First-principles data

We ran DFT-PBEsol on iridarsenite (iridium diarsenide) and found that its theoretical smallest direct gap is 1.008 eV.
Measurements on unstrained ZnGeN2 (Pna21) find a band gap of 3.2 eV. When beta-NaFeO2-type zinc germanium nitride (biaxially strained by +1.5% in the (001) plane) is calculated with HSE06@PBE, the theoretical smallest direct gap is 3.041 eV.
As measured, unstrained ZrTiO4 (alloy, Pbcn) has a band gap of 3.65 eV (diffuse reflectance at room temperature). When ZrTiO4 in Pmmm (+2% uniaxial strain along [001]) is calculated with DFT-HSE06, the theoretical smallest direct gap is 3.376 eV.
We ran HSE06@PBE on In3Ga3WO12 in R3 and found that its theoretical smallest direct gap is 3.965 eV.
We ran DFT-PBEsol on LaTaO4 in Cmmm and found that its theoretical smallest direct gap is 2.733 eV.
Experiment gives unstrained Bi2Te2S (R-3m) a band gap of 0.22 eV (polycrystal, from the Seebeck coefficient against temperature). When Bi2Te2S in R-3m (biaxially strained by +1.6% in the (0001) plane) is calculated with DFT-r2SCAN, the theoretical smallest direct gap is 0.152 eV.
When ordered SrZr0.5Ti0.5O3 in I4/m (-1% axial strain in the [001] direction) is calculated with DFT-PBEsol, the theoretical smallest direct gap is 2.736 eV.
We ran HSE06@PBE on InGa2Al3N6 in P3m1 (-1.6% biaxial strain in the (11-20) plane) and found that its theoretical smallest direct gap is 2.288 eV.
We ran r2SCAN+D3(BJ) on ordered CsI0.75Br0.25 in Im-3m (P = 6 GPa) and found that its theoretical smallest direct gap is 4.205 eV.
We ran DFT-HSE06 on Sn2AsBr in Pmn2_1 and found that its theoretical smallest direct gap is 1.093 eV.
In the lab, In0.5Al0.5P (alloy, F-43m) shows a smallest direct gap of 2.61 eV (film, 6e+17 carriers per cm³, p-type cladding layer in laser structure, photoreflectance). When ordered In0.5Al0.5P in P-4m2 ((001)-plane biaxial strain: +1.6%, cell clamped out of plane) is calculated with GW (G₀W₀@PBE), the theoretical smallest direct gap is 2.052 eV.
When ZrO2 (monoclinic, P21/c) is measured, the smallest direct gap is 5.3 eV (electron energy loss spectroscopy). When fluorite zirconium oxide is calculated with HSEsol, the theoretical smallest direct gap is 5.349 eV.
When ordered Sc0.25In0.25Al0.5N in P3m1 is calculated with PBEsol0, the theoretical smallest direct gap is 3.490 eV.
When Ti2N2O in Cmc21 (-3% uniaxial strain along [100]) is calculated with GW (G₀W₀@PBE), the theoretical smallest direct gap is 3.479 eV.
In the lab, InGaO3 (β-Ga2O3 type, C2/m) shows a band gap of 3.3 eV (approximate). We ran DFT-HSE06 on InGaO3 in P6_3/mmc and found that its theoretical smallest direct gap is 3.143 eV.
We ran GFN1-xTB (tight binding) on ordered Ge0.5Si0.5C in P3m1 (biaxially strained by +2% in the (0001) plane) and found that its theoretical smallest direct gap is 3.361 eV.